| Crystal | Space group | System | measured | Method | Result |
|---|---|---|---|---|---|
| tetragonal Cd₄CaO₅ | I4/m, tetragonal | - | - | HSE | theoretical minimum vertical gap between the valence and conduction bands 2.59 eV |
| C40 CrSi₂ | - | - | smallest direct gap 0.67 eV (optical absorption) | HSE | theoretical minimum vertical gap between the valence and conduction bands 1.61 eV |
| monoclinic RuMnNa₂O₄ | P2/m, monoclinic | - | - | HSE | theoretical minimum vertical gap between the valence and conduction bands 2.07 eV; density 5.18 g/cc |
| monoclinic TiNa₂S₃ | C2/m, monoclinic | - | - | HSE | theoretical minimum vertical gap between the valence and conduction bands 2.27 eV |
| Ca2RuH4 | I4/mmm | - | - | r2SCANh | theoretical minimum vertical gap between the valence and conduction bands 0.72 eV; density 3.48 g/cc; energy relative to the most stable decomposition products 44 meV/atom |
| orthorhombic CdPb₂Cl₆ | Pmc2₁, orthorhombic | - | - | HSE | theoretical minimum vertical gap between the valence and conduction bands 3.76 eV |
| cubic Tc₂RbCsCl₆ | Fm3̄m, cubic | - | - | HSE | theoretical minimum vertical gap between the valence and conduction bands 3.20 eV; density 3.55 g/cc |
| cubic NaCl₃ | Pa3̄, cubic | - | - | HSE | theoretical minimum vertical gap between the valence and conduction bands 4.09 eV |
| Zr2I3Br | P21/m | - | - | HSE | theoretical minimum vertical gap between the valence and conduction bands 0.64 eV |
| rhombohedral PaAcO₄ | R3̄m, rhombohedral | - | - | r2SCANh | theoretical minimum vertical gap between the valence and conduction bands 4.77 eV; density 9.76 g/cc |
| monoclinic Rb₃BAs₂ | C2/c, monoclinic | - | - | GGA-PBE | theoretical minimum vertical gap between the valence and conduction bands 1.65 eV |
| orthorhombic TiLaO₂N | Ima2, orthorhombic | - | - | HSE | theoretical minimum vertical gap between the valence and conduction bands 2.28 eV; density 6.35 g/cc |
| triclinic KH₂PO₄ | P1, triclinic | - | KH2PO4 (I-42d): band gap 6.95 eV (298 K) | r2SCAN+rVV10 | theoretical minimum vertical gap between the valence and conduction bands 6.02 eV |
| monoclinic Hg₅CsCl₁₁ | C2/m, monoclinic | - | - | HSE | theoretical minimum vertical gap between the valence and conduction bands 4.18 eV |
| tetragonal AgBaTeF | P4/nmm, tetragonal | - | - | HSE | theoretical minimum vertical gap between the valence and conduction bands 2.43 eV; density 6.45 g/cc; energy relative to the most stable decomposition products -36 meV/atom |
| orthorhombic FeCsO₂ | Immm, orthorhombic | - | - | r2SCAN+U | theoretical minimum vertical gap between the valence and conduction bands 3.08 eV |
| monoclinic TiCu₄S₄ | Cm, monoclinic | - | - | GGA-PBE | theoretical minimum vertical gap between the valence and conduction bands 1.30 eV |
| monoclinic LaSeBr | P2₁/c, monoclinic | - | - | HSE | theoretical minimum vertical gap between the valence and conduction bands 3.26 eV |
| rhombohedral Zn₅Te₄S | R3m, rhombohedral | - | - | HSE | theoretical minimum vertical gap between the valence and conduction bands 1.46 eV |
| CuCl | Cmme | - | CuCl (F-43m): band gap 3.4 eV | HSE | theoretical minimum vertical gap between the valence and conduction bands 3.79 eV |
| hexagonal LuTlS₂ | P6₃/mmc, hexagonal | - | - | HSE | theoretical minimum vertical gap between the valence and conduction bands 3.05 eV; density 7.27 g/cc |
| cubic FeMgK₂H₆ | Fm3̄m, cubic | spin-paired calculation | - | r²SCAN | theoretical minimum vertical gap between the valence and conduction bands 1.02 eV |
| orthorhombic Sn₂Cs₂O₃ | Pnma, orthorhombic | - | density 4.84 g/cm³ (orthorhombic) | HSEsol | theoretical minimum vertical gap between the valence and conduction bands 3.41 eV; theoretical E_g^SOC 3.39 eV; density 4.87 g/cc; energy relative to the most stable decomposition products -60 meV/atom |
| cubic Sc₂CdS₄ | Fd3̄m, cubic | - | band gap 2.3 eV (spinel) | HSE | theoretical minimum vertical gap between the valence and conduction bands 1.96 eV |
| monoclinic HfLu₂O₅ | C2/c, monoclinic | - | - | r²SCAN | theoretical minimum vertical gap between the valence and conduction bands 5.12 eV |
| monoclinic BiNa₂As | P2₁/c, monoclinic | - | - | r2SCAN+rVV10 | theoretical minimum vertical gap between the valence and conduction bands 0.59 eV |
| Mg3(BO3)F3 | P63/m | - | - | r²SCAN | theoretical minimum vertical gap between the valence and conduction bands 6.44 eV |
| tetragonal LuLiS₂ | I4₁/amd, tetragonal | - | - | r2SCANh | theoretical minimum vertical gap between the valence and conduction bands 2.98 eV; density 5.26 g/cc; energy relative to the most stable decomposition products 11 meV/atom |
| double perovskite OsLa₂NaO₆ | - | - | - | r²SCAN | theoretical minimum vertical gap between the valence and conduction bands 1.36 eV |
| orthorhombic Fe₂RbF₇ | Ima2, orthorhombic | - | - | r2SCAN+U | theoretical minimum vertical gap between the valence and conduction bands 3.89 eV |
| MgAgAs-type SnAuLu | - | - | - | HSE | theoretical minimum vertical gap between the valence and conduction bands 1.47 eV |
| rhombohedral InNaS₂ | R3̄m, rhombohedral | - | - | HSE | theoretical minimum vertical gap between the valence and conduction bands 3.05 eV |